tetragonal Al4NiCuRh6 (I4/mmm), -2.25% biaxial strain in the (100) plane
functional: hybrid DFT (HSE06)
calculated band-gap energy: 0.00 eV

hexagonal RbScO2 (P6_3/mmc)
functional: hybrid DFT (HSE06)
calculated direct gap Eg,dir: 2.524 eV

LuNiAs (P63/mmc)
functional: vdW-DF-cx
remark: doubtful
density of states within about 0.2 eV of the Fermi energy: 0.344 states/eV per atom

Ge5SSe3Te (R3m), at 3 GPa
functional: hybrid DFT (HSE06)
calculated direct gap Eg,dir: 0.570 eV

tetragonal LiRbS (P4/nmm)
functional: PET-OMAD-S (machine-learned potential)
C44: 13.78 GPa
Voigt-Reuss-Hill Poisson ratio ν_VRH: 0.227
polycrystalline longitudinal sound velocity: 4.056 km/s
polycrystalline transverse sound velocity: 2.412 km/s
Debye temperature (elastic): 280.1 K

orthorhombic Zn2BaSiGe (Imm2)
functional: DFT (r2SCAN)
density: 5.765 g cm⁻³
avg. NN distance rNN: 2.754 Å
a: 4.457 Å
unit-cell parameter b: 4.529 Å
cell length c: 10.53 Å
mean bond length between the Si site and its 4 nearest neighbours: 2.603 Å

β-TeO3, at 4 GPa
functional: PET-OMat-S+D3(BJ) (machine-learned potential)
average volume per atom: 11.3 A^3/atom
experimental value: TeO3 (R-3c) at ambient pressure: volume = 11.27 Å³/atom (diffraction)

hexagonal Al3CoRh2Ti3 (P-62m)
functional: r2SCAN+rVV10
E_f: -0.71 eV/atom

orthorhombic Cu2Na4PSb (Amm2)
functional: PET-OMat-S (machine-learned potential)
E_f: -0.33 eV/atom

rhombohedral InGa3BBi5 (R3m)
functional: DFT (r2SCAN)
E_f: 0.22 eV/atom

trigonal InSrCsCl6 (P312)
functional: DFT (PBEsol)
wavenumber of the lowest-lying optical phonon at the Brillouin zone centre (negative if imaginary): 17.04 cm^-1
one-third of the trace of the high-frequency dielectric tensor: 2.553
static refractive index n(0) averaged over directions: 1.598
extraordinary minus ordinary refractive index: -0.065

SiO2 (P6322)
functional: B1WC
average volume per atom: 16.0 A^3/atom
experimental value: SiO2 (P3221): volume = 12.55 Å³/atom (diffraction)